Calculated properties

PBEsol run on Co2CuAl3 [P4/mmm] finished: near-Fermi-level density of states (DOS, window half-width ≈ 0.4 eV) = 0.412 states/eV per atom
PBEsol run on HfTiZr₄Ga₄ intermetallic [No. 83] finished: near-Fermi-level density of states (DOS, window half-width ≈ 0.4 eV) = 1.025 states/eV per atom, degree of spin polarisation around E_F = -0.80 %, isotropic shear modulus μ (Hill approximation) = 76.62 GPa, modulus of elasticity (Hill average) = 190.7 GPa, maximum zone-centre phonon frequency ω_max of the modelled cell = 268.5 1/cm, highest spin magnetic moment among all atomic sites = 0.658 μ_B
PBEsol run on tantalum niobium carbide Ta₃NbC₄ [No. 166], nitrogen dopant on a carbon site (N_C) (site 4 of 5), 4.17% N finished: near-Fermi-level density of states (DOS, window half-width ≈ 0.4 eV) = 0.326 states/eV per atom
rVV10 run on W₃SnS₇Se [No. 156], neutral sulfur vacancy defect (Vac_S) (site 3 of 7), 36-atom cell (remark: doubtful: the cells may differ in a second way, such as a distortion that only some of them made, so their differences needn't come from the stated change) finished: near-Fermi-level density of states (DOS, window half-width ≈ 0.4 eV) = 0.052 states/eV per atom
PBEsol run on zirconium titanium nitride Zr₃TiN₄ [No. 2], neutral zirconium antisite on the titanium site (Zr_Ti), 32-atom cell (remark: doubtful: it relaxed to a cell whose proportions differ from the given one's by over 8%) finished: near-Fermi-level density of states (DOS, window half-width ≈ 0.4 eV) = 0.358 states/eV per atom
HSE06 run on lanthanum nickel manganese silicide La₂Ni₃MnSi₄ [No. 115] finished: near-Fermi-level density of states (DOS, window half-width ≈ 0.4 eV) = 0.377 states/eV per atom, degree of spin polarisation around E_F = -4.70 %, highest spin magnetic moment among all atomic sites = 4.093 μ_B
mBEEF run on Pt₉AuCu₂ intermetallic [No. 123], neutral platinum vacancy defect (Vac_Pt) (site 4 of 4), 48-atom cell finished: near-Fermi-level density of states (DOS, window half-width ≈ 0.4 eV) = 0.875 states/eV per atom
HSE06 run on lanthanum iridium antimonide La₅Ir₂Sb [No. 69], indium dopant on an antimony site (In_Sb), 1 in 4 finished: near-Fermi-level density of states (DOS, window half-width ≈ 0.4 eV) = 0.757 states/eV per atom
r2SCAN+rVV10 run on Nb₂AlC MAX phase [No. 194], iron dopant on a niobium site (Fe_Nb), 1 in 16 finished: near-Fermi-level density of states (DOS, window half-width ≈ 0.4 eV) = 0.358 states/eV per atom, degree of spin polarisation around E_F = -3.31 %, total spin moment m_s of the cell = 3.304 μ_B, highest spin magnetic moment among all atomic sites = 2.897 μ_B
BEEF-vdW run on Ge14Sb2Se19 [R3], far pair finished: near-Fermi-level density of states (DOS, window half-width ≈ 0.4 eV) = 0.395 states/eV per atom
HISS run on LaAg₂Al₂ intermetallic [No. 67], lithium dopant on a silver site (Li_Ag) (4-fold site), 1 in 12 finished: near-Fermi-level density of states (DOS, window half-width ≈ 0.4 eV) = 0.468 states/eV per atom
r2SCAN+rVV10 run on barium yttrium iron oxide Ba₂YFe₃O₈ [No. 123] (remark: not the ground state) finished: near-Fermi-level density of states (DOS, window half-width ≈ 0.4 eV) = 0.180 states/eV per atom, degree of spin polarisation around E_F = -57.13 %, highest spin magnetic moment among all atomic sites = 3.843 μ_B [experiment: ordered moment 3.49 μB (for Fe, 295 K, neutron powder diffraction)]
HSE06 run on V₅InBC [No. 44] finished: near-Fermi-level density of states (DOS, window half-width ≈ 0.4 eV) = 0.353 states/eV per atom, enthalpy of mixing ΔH_mix from the Immm end members V₅InC₂ and V₅InB₂ = -8.575 meV per atom
r2SCAN+D3(BJ)-ATM run on La₅Si₃O [No. 69], nitrogen dopant on an oxygen site (N_O), 1 in 4 (remark: doubtful: the cells may differ in a second way, such as a distortion that only some of them made, so their differences needn't come from the stated change) finished: near-Fermi-level density of states (DOS, window half-width ≈ 0.4 eV) = 0.736 states/eV per atom
PBEsol run on rhombohedral LaNiO₃, hafnium dopant on a lanthanum site (Hf_La), 1 in 8 finished: near-Fermi-level density of states (DOS, window half-width ≈ 0.4 eV) = 0.387 states/eV per atom, total spin moment m_s of the cell = 0.000 μ_B, highest spin magnetic moment among all atomic sites = 0.000 μ_B
r²SCAN run on Hf3TaFe4 [P4/mmm] finished: near-Fermi-level density of states (DOS, window half-width ≈ 0.4 eV) = 0.502 states/eV per atom, degree of spin polarisation around E_F = 43.77 %, highest spin magnetic moment among all atomic sites = 1.252 μ_B